MgZn₄O₅ (P2₁, No. 4) was studied in r²SCAN, averaged at 300 K, over all directions, where its average effective mass of holes equals 2.51 m0.

Pt₂SiS₆ (C2/m, No. 12) was studied in TASK, where its computed offset of the lowest direct gap above the band gap from the TASK meta-GGA equals 0.11 eV.

CaB₂O₄ (Pbcn, No. 60) (temperature: 300) was studied in Boltzmann equation in the hybrid HSE06, where its orientationally averaged κ_ph at room temperature from the BTE with HSE06 force constants equals 4.02 W m-1 K-1, its smallest principal value of the lattice thermal conductivity tensor at room temperature (HSE06) equals 2.02 W m-1 K-1, its κ_lat anisotropy (most conductive over least conductive direction) at room temperature in HSE06 equals 3.9, its mode-averaged phonon linewidth normalized by frequency at room temperature with the HSE06 hybrid functional equals 4.0 % and its relative coherence contribution to the lattice thermal conductivity at room temperature (BTE, HSE06) equals 11.92 %.

HgGaAlSiAs₄ (P4̄2₁m, No. 113) was studied in DFT-HSE06, where its computed minimum vertical gap between the valence and conduction bands equals 1.47 eV and its computed E_g (with SOC) equals 1.36 eV.

Within an independent-particle absorption spectrum (r²SCAN, shifted to HSE06's gap), Ga₈Ge₂As₈H₉Cl₈F (P3m1, No. 156) is found to have a computed optical absorption edge minus bandgap of 0.06 eV, an optical birefringence at 589 nm of 0.737 and a n(589 nm) of 2.59.

Be2SeS (I-42d) was studied in DFT-r2SCAN, where its computed minimum vertical gap between the valence and conduction bands equals 3.28 eV.

half-Heusler HfCoAs was studied in DFT-r2SCAN, where its E_form equals -0.8 eV/atom.

Within DFT-HSE06, CdSnSe₃ (C222₁, No. 20) is found to have a computed minimum vertical gap between the valence and conduction bands of 1.88 eV.

Within r²SCAN+U, KLaMn₂O₆ (Fm3̄m, No. 225) is found to have a minimum optical phonon frequency at q = 0 of -72 cm-1.

Cd₃Te₂S (P3m1, No. 156) was studied in r²SCAN+rVV10, where its crystal density equals 5.53 g/cm^3, its energy above the lowest-energy combination of other phases equals 45 meV per atom and its atomization energy per atom equals 2.56 eV/atom.

Within DFT-r2SCAN, W5Ir2B14 (P21/m) is found to have a volume per atom of 9 Å³/atom.

HgBe₄Te₄ (R3m, No. 160) was studied in DFT-HSE06, where its computed minimum vertical gap between the valence and conduction bands equals 2.41 eV.

Within DFT-r2SCAN, Th3P4-type La₃S₄ is found to have a bulk modulus B_0 of 79 GPa. Experimentally, it has a bulk modulus of 74 GPa.

Within DFT-r2SCAN, Nb₃BN (R3̄, No. 148) is found to have a shear elastic modulus of 113 GPa and a tensile modulus of 294 GPa.

The (311̄) facet of verbeekite (PdSe₂) was studied in DFT-r2SCAN, where its surface energy σ equals 0.6 J/m^2.

Within DFT-r2SCAN, Ta₄CoSi (I422, No. 97) is found to have an E_form of -0.4 eV/atom.

Within DFT-r2SCAN, ScHfN2 (P63/mmc) (remark: the magnetic order is undecided) is found to have a net spin moment of 0.1 Bohr magnetons per atom.

AlSbO4 (Cmm2) was studied in DFT-HSE06, where its computed minimum vertical gap between the valence and conduction bands equals 1.14 eV, its crystal density equals 5.79 g/cm^3 and its energy above the lowest-energy combination of other phases equals 40 meV per atom.

W2Si3P6Se (P3m1) was studied in DFT-HSE06, where its computed minimum vertical gap between the valence and conduction bands equals 1.18 eV.

Ni₇Be₄Zn₂Si (P4/mmm, No. 123) was studied in DFT-r2SCAN, where its E_form equals -0.4 eV/atom.

ZrO₂ (Pbca, No. 61) was studied in DFT-r2SCAN, where its shear elastic modulus equals 70 GPa and its tensile modulus equals 186 GPa. When ZrO2 (monoclinic, P21/c) is measured, the shear modulus is 97 GPa (polycrystal, extrapolated to zero porosity). When ZrO2 (phase not stated) is measured, the Young's modulus is 210 GPa (ceramic).

Within optB88-vdW, SnBi₃Sb₆ (R3m, No. 160) is found to have a crystal density of 7.37 g/cm^3, an energy above the lowest-energy combination of other phases of 17 meV per atom and a density of states at the Fermi level of 0.34 per eV per atom.

Ca₃MgNi₈O₁₆ (Pm, No. 6) was studied in DFT-r2SCAN, where its volume per atom equals 9 Å³/atom.

Within DFT-r2SCAN, YGeAsO6 (P312) is found to have a computed energy gap of 4.8 eV.

Within Boltzmann equation in PET-MAD, on a structure that the potential relaxed and DFT didn't, Tl2Ti2O5 (C2/m) (temperature: 300) is found to have a MLIP-BTE average phonon linewidth normalized by frequency at room temperature of 14.66 %.

MgZr₃N₄ (Pm3̄m, No. 221) (element: Mg) was studied in r²SCAN, harmonic, where its min. optical phonon freq. at Γ (DFT-r2SCAN, neg. if imag.) equals 188 cm-1, its r2SCAN maximum zone-center phonon frequency without the nonanalytic correction equals 525 cm-1, its lowest r2SCAN phonon frequency at zone-boundary points q = G/2 (negative if imaginary) equals 133 cm-1, its phonon ω_min (r2SCAN, negative if imaginary, else 0) equals 0 cm-1, its ω_max (r2SCAN) equals 587 cm-1 and its mean phonon wavenumber at the r²SCAN level equals 357 cm-1.

Ca₂CoH₆ (Fm3̄m, No. 225) was studied in DFT-r2SCAN, where its volume per atom equals 9 Å³/atom.

CdSbAs (Pna2₁, No. 33) (temperature: 900, bands: hse06, carriers: electrons, doping: 19) was studied in perturbation theory (r²SCAN), where its ε_inf specified in the AMSET settings equals 12.0.

Th₂BiTe (P4/mmm, No. 123) (spin-orbit: if heavy) was studied in the Boltzmann equation for a metal (r²SCAN, scaled by Ziman's formula, with PBEsol's spin-orbit correction), where its electrical resistivity due to phonon scattering at 77 K in the Ziman approximation, using r2SCAN with any correction for spin-orbit interaction equals 9.86 micro-ohm cm.

AcTa₇O₁₉ (P1, No. 1) was studied in DFT-HSE06, where its computed minimum vertical gap between the valence and conduction bands equals 4.60 eV, its crystal density equals 8.15 g/cm^3 and its energy above the lowest-energy combination of other phases equals 33 meV per atom.

ilmenite-type NaNbO₃ (R3̄, No. 148) was studied in DFT-r2SCAN, where its computed minimum vertical gap between the valence and conduction bands equals 4.57 eV. Experimentally, NaNbO3 (Pbcm) has a smallest direct gap of 4.45 eV (295 K, spectroscopic ellipsometry).

Within DFT-HSE06, ZnSi₆C₆ (P3̄m1, No. 164) (spin-restricted) is found to have a computed minimum vertical gap between the valence and conduction bands of 2.06 eV and a crystal density of 3.51 g/cm^3.